LaTiPt2Ge2 (P-3m1) by HSE06 => incompressibility 133 GPa
Mg2Y3Lu (P4/mmm) by PBEsol => incompressibility 43 GPa
LaCuAl6 (P4/mmm) by PET-OMAD-S (machine-learned potential) => incompressibility 74 GPa
Zn2GaNO2 (Cmc21) by PET-OMat-S (machine-learned potential) => incompressibility 135 GPa
RuCu3 (Pm-3m) by PBEsol => incompressibility 203 GPa
HfNb3C4 (Pm-3m) by PBEsol => incompressibility 304 GPa
NbSbP2O10 (P4mm) by SevenNet-0 (machine-learned potential) => incompressibility 127 GPa
ZrTi2PtO (I4/mcm) by PBEsol => incompressibility 198 GPa
Ag2CdO4 (I41/a) by PBEsol => incompressibility 120 GPa
yttrium orthoaluminate (YAlO3) (P21/m) by PBEsol => incompressibility 144 GPa [experiment: YAlO3 (GdFeO3-type perovskite, Pnma): bulk modulus = 192 GPa (isothermal, from high-pressure compression)]
InAl4N2As3 (R3m) by r2SCAN => incompressibility 94 GPa
ScAl4As5 (I-4) by PBEsol => incompressibility 68 GPa
MgHg3S4 (P3m1) by PET-OMat-S (machine-learned potential) => incompressibility 50 GPa
Hf2Ti4CN3 (C2) by PBEsol => incompressibility 206 GPa
Fr2Na3Cl5 (C2/m) by PBEsol => incompressibility 19 GPa
Zn2Sn2BiP2As (C2) by PET-MAD-S 1.6 (machine-learned potential) => incompressibility 57 GPa
Y2NiPtC (P4/mmm) by HSE06 => incompressibility 126 GPa
Ga2SeS (R3m) by PBEsol => incompressibility 47 GPa
Ta4GeSi7 (Pmm2) by PBEsol => incompressibility 189 GPa
Zr4ZnSn (I422) by PBEsol => incompressibility 111 GPa
Hf3Si4C7 (R3m) by SevenNet-0 (machine-learned potential) => incompressibility 192 GPa
ScHfIr2 (Cmmm) by MACE-MPA-0 (machine-learned potential) (remark: doubtful: it relaxed to a cell whose proportions differ from the given one's by over 8%) => incompressibility 172 GPa
LiAg4H5 (I4/m) by PBEsol => incompressibility 68 GPa
TiIrRhAl (I-4m2) by PBEsol => incompressibility 234 GPa
V4GaC2As (P-6m2) by PET-OMAD-S (machine-learned potential) => incompressibility 181 GPa
AlPSnS (P3m1) by PET-OMat-S+D3(BJ) (machine-learned potential) => incompressibility 35 GPa
PbCl2-type barium fluoride by PBEsol => incompressibility 59 GPa [experiment: bulk modulus = 51 GPa (powder, X-ray diffraction in helium)]
Mn2FeNi9 (P-3m1) by PBEsol => incompressibility 210 GPa
RbKMgGeO4 (I-4) by optPBE-vdW => incompressibility 57 GPa
magnesium gallium selenide (MgGa2Se4) (P-42m) by PET-OMAD-S (machine-learned potential) => incompressibility 40 GPa
Na3Br2Cl (Cmcm) by SevenNet-l3i5 (machine-learned potential) => incompressibility 20 GPa
TlIn4I5 (Immm) by PBEsol => incompressibility 18 GPa